Simulation summary

We ran LDA on cubic perovskite AgMgF3 [Pm-3m] (remark: without LO-TO splitting) and found that its highest zone-center phonon frequency is 597 cm⁻¹.

When IrCo [R-3m] (-1.2% strain applied along the [0001] axis) is calculated with PBEsol, the net magnetic moment is 0.00 μB per atom.

We ran r²SCAN on ordered Ge0.25Si0.75O2 [P3] (external pressure of 3 GPa) and found that its lattice constant a is 4.898 Å, its lattice constant c is 8.698 Å, its density is 2.618 g/cm³, its mean distance to the nearest neighbour is 1.612 Å, its shortest distance from Si to its first shell of neighbours is 1.593 Å and its longest distance from Si to its first shell of neighbours is 1.615 Å.

We ran PBE on Li4GaBSb2 [R-3m] (external pressure of 3 GPa) and found that its lattice constant a is 4.504 Å, its lattice constant c is 43.88 Å, its density is 4.547 g/cm³, its mean distance to the nearest neighbour is 2.648 Å, its shortest distance from Sb to its first shell of neighbours is 2.613 Å and its longest distance from Sb to its first shell of neighbours is 3.226 Å.

We ran HSE06@PBE on GaNbO4 (gallium niobate) [P2_1/c] and found that its calculated band gap is 3.88 eV.

We ran PBEsol on Ruddlesden–Popper Ca3Mn2O7 [Cmc2_1] (+1.5% strain applied along the [001] axis) and found that its net magnetic moment is 0.50 μB per atom.

We ran PBEsol on HfWN2 [P-6m2] (ε_biax = +1.5% in the (0001) plane) and found that its density of states within about 0.2 eV of the Fermi level is 0.395 states/eV per atom, its mean Fermi velocity is 3.070 10⁵ m/s, its energy relative to the unstrained cell is 7.888 meV/atom and its mean in-plane stress, positive in tension is 7.483 GPa.

We ran revTPSS on MgVAsO6 [Cm] (remark: doubtful: it includes the strain energy of another functional's geometry) and found that its formation energy is -1.91 eV per atom.

When Mn2ZrO4 [P4_322] is calculated with r²SCAN, the largest spin moment on one atom is 4.490 μB.

When rhombohedral antimony is calculated with PBEsol, the volume is 29.8 Å³ per atom. Measurements on it find a volume of 29.99 Å³/atom (78 K, diffraction).

When TiWO5 [Pmn2_1] is calculated with MACE-MPA-0 (machine-learned potential), the shear modulus (Hill average) is 59.44 GPa and the Young's modulus (Hill average) is 157.1 GPa.

When an atomically thin sheet of MoReS2Se2 (-1.6% in-plane biaxial strain) is calculated with PBE, the density of states within about 0.2 eV of the Fermi level is 0.463 states/eV per atom, the energy relative to the unstrained cell is 5.287 meV/atom and the mean in-plane stress, positive in tension is -1.834 N/m.

We ran PW91 on Ba2ZrTiO6 [Fm-3m] (remark: doubtful: it includes the strain energy of another functional's geometry) and found that its energy relative to the Pmm2 structure is -6.43 meV/atom.

We ran PBEsol on SiC (silicon carbide) [P3m1] (ε_biax = +1.2% in the (10-10) plane) and found that its energy relative to the unstrained cell is 4.794 meV/atom and its mean in-plane stress, positive in tension is 6.327 GPa.

When ordered PtS0.5Se1.5 [Pm] (ordered, space group Pm, 33% unlike pairs) is calculated with LDA, the volume is 19.1 Å³ per atom.

When ordered Cd1.5Mg1.5P2 [P-42m] is calculated with PBE, the volume is 23.0 Å³ per atom.

We ran PBEsol on NbMo [R-3m] and found that its volume is 16.8 Å³ per atom.

We ran LDA on NbPt2Al3 [Pmc2_1] (using the NbPt2Si3 cell parameters) and found that its mean distance to the nearest neighbour is 2.465 Å and its mean distance from the Al site to its first shell of neighbours is 2.607 Å.

When ordered CuIn0.5Al0.5O2 [P-3m1] is calculated with GW (G₀W₀@PBE), the calculated smallest direct gap is 2.438 eV.

When Ta5VN6 [P-6] is calculated with r²SCAN, the volume is 11.1 Å³ per atom.

We ran PBEsol on MnCdTe2 [R3m] (at 0.5 GPa) (remark: not the ground state) and found that its largest spin moment on one atom is 4.251 μB.

We ran LDA on ordered Mg0.5Zn0.5O [R-3m] and found that its calculated band gap is 2.61 eV. In experiments on Mg0.5Zn0.5O (alloy), the band gap is 4.5 eV (film, metastable solid solution).

We ran PBE on ScBN2 [R3m] (on the lattice of AlBN2) and found that its static dielectric constant is 16.5.

We ran PBE on ordered AgI0.75Cl0.25 [Pm-3m] and found that its bulk modulus is 36 GPa.

We ran TPSS on Pt4SiPb3 [Pm] and found that its density of states within about 0.2 eV of the Fermi level is 0.380 states/eV per atom.

When NaCoO2 [Pmmn] (+2% uniaxial strain along [001]) is calculated with PBEsol0, the largest spin moment on one atom is 1.933 μB.

When AuInTeSe [R3m] is calculated with revPBE, the formation energy is -0.14 eV per atom.

We ran LAK on ordered Ta0.5Nb0.5MoAl6 [Pmmm] and found that its density of states within about 0.4 eV of the Fermi level is 0.354 states/eV per atom.

We ran PBE on ordered In0.5Ga0.5Te [I222] (ε_biax = +2% in the (010) plane) and found that its longest distance from Ga to its first shell of neighbours is 3.731 Å and its strain normal to the (010) plane is -1.634 %.

When cubic SrZrO3 [Pm-3m] is calculated with PBE (remark: doubtful), the hole mass (harmonic mean over directions) is 1.294 m_e.

When ordered Ba0.5Sr0.5TiO3 [Fm-3m] (+1% strain applied along the [110] axis) is calculated with rigid-ion Morse (force field), the volume is 12.5 Å³ per atom.

We ran PBEsol on Na3Bi2 [C2/c] (+2.4% [100] uniaxial strain, lateral dimensions fixed) and found that its energy relative to the unstrained cell is 1.778 meV/atom and its uniaxial stress, positive in tension is 0.920 GPa.